Calculated properties

When danburite (CaSi2B2O8) is calculated with revPBE+D3, the ΔE_f is -2.71 eV atom⁻¹. We ran G0W0@HSE06 on delta-Y2S3 [P21/m] (structure from r2SCAN relaxation) and found that its theoretical E_g is 3.07 eV. In experiments on Y2S3 (P21/m), the band gap is 2.58 eV (monoclinic). When KAg2SbS4 [I-42m] is calculated with r2SCAN-L, the cell volume per atom is 25.4 Å^3/atom. Experiment gives KAg2SbS4 (I-42m) a volume of 25.01 Å³/atom (diffraction). We ran rev-vdW-DF2 on hcp Gd [P63/mmc] and found that its Gd spin moment is 7.21 μB. In experiments on it, the ordered moment is 6.44 μB (single crystal, for Gd, local 4f moment by spin density integration, below saturation at unstated measurement temperature, excludes conduction electron polarization, polarized neutron diffraction). We ran r2SCAN+D4 on defect chalcopyrite ZnGa2Se4 and found that its ΔE_f is -0.77 eV atom⁻¹. When rock-salt NaBr [Fm-3m] is calculated with AM05, the aggregate shear modulus is 11.0 GPa, the polycrystalline Young's modulus E is 27.6 GPa, the polycrystalline Poisson's ratio ν is 0.250, the elastic modulus C11 is 37.2 GPa, the elastic modulus C12 is 9.0 GPa and the elastic modulus C13 is 9.0 GPa. Experiment gives it a shear modulus of 11.6 GPa, a Young's modulus of 28 GPa (cubic, polycrystal, 293 K), a Poisson's ratio of 0.25 (polycrystal, 298 K), a C11 of 38.7 GPa (rock-salt, single crystal, 293 K) and a C12 of 9.7 GPa (rock-salt, single crystal, 293 K). When Mn3Ta2O8 [I41/a] is calculated with HSEsol, the ΔE_f is -2.57 eV atom⁻¹. We ran optB88-vdW on BaAg2SnS4 [I222] and found that its ΔE_f is -0.85 eV atom⁻¹. When D88 Zr5Si3 is calculated with SCAN, the lattice parameter a is 7.995 Å and the lattice constant c is 5.567 Å. Measurements on it find a = 7.886, c = 5.558 Å (Mn5Si3 type). We ran r2SCAN0 on CdCl2-type CoCl2 and found that its Co spin moment is 2.73 μB. Experimentally, CoCl2 (R-3m) has an ordered moment of 3.1 μB (rhombohedral, for Co, neutron diffraction). When scheelite-type CaMoO4 [I41/a] is calculated with optB86b-vdW (remark: without LO-TO splitting), the maximum zone-center phonon frequency (no LO-TO splitting) is 866 cm^-1. In the lab, CaMoO4 (I41/a) shows a highest zone-centre phonon of 879 cm⁻¹ (spontaneous Raman). We ran PBE0 on Ag2PdO2 [Immm] and found that its ΔE_f is -0.23 eV atom⁻¹. We ran r2SCAN+rVV10 on SbAs [R3m] and found that its lattice parameter a is 4.056 Å and its lattice constant c is 10.891 Å. In experiments on it, a = 4.066, c = 10.889 Å (single crystal, 295 K, single-crystal X-ray diffraction). We ran PBE0 on HgSO4 [Pmn21] and found that its lattice parameter a is 6.565 Å, its unit-cell parameter b is 4.873 Å and its lattice constant c is 4.919 Å. As measured, HgSO4 (Pmn21) has a = 6.581, b = 4.785, c = 4.821 Å (diffraction, on the paper's own axes). When alpha-Sr3(PO4)2 [R-3m] is calculated with r2SCAN+D3, the lattice parameter a is 5.365 Å and the lattice constant c is 19.744 Å. As measured, Sr3(PO4)2 (R-3m) has a = 5.389, c = 19.79 Å (rhombohedral, hexagonal axes). When Tl2TeI6 [P21/c] is calculated with HSE06+D3, the ΔE_f is -0.39 eV atom⁻¹.